According to DFT-r2SCAN, Ga$_{3}$Zr$_{2}$ in No. 43 has a D$_{calc}$ of 7.25 g/cm3, an energy relative to competing phases of -3 meV atom⁻¹, a cohesive energy of the solid of 4.67 eV/atom and a DOS at E$_{F}$ of 0.46 per eV per atom.
At the DFT-r2SCAN level, InSrLiAs$_{2}$ in No. 119 shows a formation energy per atom of -0.89 eV/atom.
At the r2SCAN+U+rVV10 level, V$_{2}$NbCl$_{6}$ in No. 163 shows a theoretical minimum direct energy gap of 1.97 eV.
At the DFT-PBE level, Li2Mn3S4 in I-42m shows a theoretical band gap of 0.96 eV.
At the r2SCAN+rVV10 level, Zn$_{3}$Cs$_{2}$TeS$_{3}$ in No. 9 (anion: S) shows a hydrolysis energy (forming H$_{2}$S) of 0.14 eV per H₂O.
Experimentally, AlTa2C (P63/mmc) has a density of 11.46 g/cm³. According to DFT-r2SCAN, AlTa$_{2}$C MAX phase has a D$_{calc}$ of 11.67 g/cm3, an energy relative to competing phases of 5 meV atom⁻¹, a cohesive energy of the solid of 7.37 eV/atom and a DOS at E$_{F}$ of 0.31 per eV per atom.
According to DFT-PBE, thortveitite (Sc2Si2O7) in C2/m has a theoretical minimum direct energy gap of 4.49 eV.
Measurements on Hg3Te2Cl2 (I213) find a volume of 29.01 Å³/atom (diffraction). According to DFT-PBE, Hg$_{3}$Te$_{2}$Cl$_{2}$ in No. 199 has a volume of 32.4 A^3/atom.
At the DFT-r2SCAN level, Ru$_{5}$Zn$_{2}$Se$_{10}$S$_{2}$ in No. 31 shows a magnetization M of 0.00 μ_B/atom.
At the r2SCAN+rVV10 level, HfHgCl$_{6}$ in No. 148 shows a volume of 24.8 A^3/atom.
According to DFT-PBE, Pt$_{2}$NdB in No. 180 (remark: 4f moments left out) has a magnetization M of 0.00 μ_B/atom.
According to DFT-HSE06, Tm$_{2}$Ba$_{3}$O$_{6}$ in No. 167 (remark: 4f levels left out) has a theoretical band gap of 5.01 eV.
According to r2SCAN+U, Ba2La2Mn4O11 in I4/mmm has a volume of 13.0 A^3/atom.
At the DFT-PBE level, MgHfO3 in R-3 shows a D$_{calc}$ of 7.06 g/cm3, an energy relative to competing phases of 37 meV atom⁻¹ and a cohesive energy of the solid of 6.57 eV/atom.
At the r2SCAN+rVV10 level, Nd$_{3}$LaGe$_{2}$S$_{2}$ in No. 139 shows a formation energy per atom of -1.75 eV/atom.
As measured, GeSb2Te4 (R-3m) has a density of 6.467 g/cm³ (stable, layered, calculated from lattice parameters). According to vdW-DF3-opt2, rhombohedral GeSb$_{2}$Te$_{4}$ has a D$_{calc}$ of 6.34 g/cm3 and an energy relative to competing phases of 3 meV atom⁻¹.
At the DFT-HSE06 level, BaOHCl in No. 62 shows a theoretical minimum direct energy gap of 6.65 eV.
At the r2SCAN+D4 level, GeI$_{4}$Br in No. 2 shows a D$_{calc}$ of 4.31 g/cm3.
At the DFT-HSE06 level, NaMnF5 in Immm shows a formation energy per atom of -2.59 eV/atom.
According to DFT-r2SCAN, SnAl$_{2}$Ni$_{4}$Mg in No. 123 has a D$_{calc}$ of 6.87 g/cm3, an energy relative to competing phases of 31 meV atom⁻¹, a cohesive energy of the solid of 4.29 eV/atom and a DOS at E$_{F}$ of 0.43 per eV per atom.
At the DFT-HSE06 level, Au$_{2}$SrS$_{2}$ in No. 141 shows a theoretical band gap of 2.42 eV.
At the DFT-PBE level, CmPtAl in No. 62 shows a volume of 20.4 A^3/atom.
At the a test of r2SCAN's magnetic order (no splitting calculated) level, Cu3MnS4 in P-43m shows an average altermagnetic splitting ⟨ΔE⟩ from HSE06 of 0.000 eV.
As measured, ScLaO3 (Pnma) has a band gap of 6.0 eV (onset of optical conductivity). At the DFT-PBE level, perovskite ScLaO$_{3}$ shows a theoretical band gap of 3.92 eV.
At the DFT-r2SCAN level, VLi$_{2}$NaO$_{4}$ in No. 7 shows a theoretical minimum direct energy gap of 4.34 eV.
At the DFT-r2SCAN level, ReLa$_{2}$N$_{3}$ in No. 71 shows a formation energy per atom of -1.16 eV/atom.
According to DFT-r2SCAN, Cr$_{2}$FeSe$_{4}$ in No. 227 has a spontaneous magnetization of 0.16 T, an unsigned degree of spin polarisation at E$_{F}$ of 100 % and an energetic preference for ferromagnetism over the lowest-lying alternative ordering of -22 meV per magnetic atom.
According to DFT-r2SCAN, RuLiO$_{3}$ in No. 155 has a theoretical band gap of 0.89 eV.
At the DFT-r2SCAN level, GdPa4N5 in P4/nmm (remark: the magnetic order is undecided) shows a maximum on-site magnetic moment of 6.92 Bohr magnetons, a spontaneous magnetization of 0.53 T, an unsigned degree of spin polarisation at E$_{F}$ of 0.0 % and an energetic preference for ferromagnetism over the lowest-lying alternative ordering of 0.0 meV per magnetic atom.
At the r2SCAN+U level, PdNi$_{2}$Cl$_{6}$ in No. 12 shows a formation energy per atom of -0.88 eV/atom.
According to DFT-r2SCAN, PbTiMoO6 in P312 has a D$_{calc}$ of 6.05 g/cm3 and a cohesive energy of the solid of 5.70 eV/atom.
In the lab, K2Co(HPO3)2·2H2O (C2/m) shows a volume of 11.56 Å³/atom (295 K, diffraction). According to DFT-r2SCAN, K2Co(HPO3)2·2H2O in C2/m has a volume of 11.6 A^3/atom.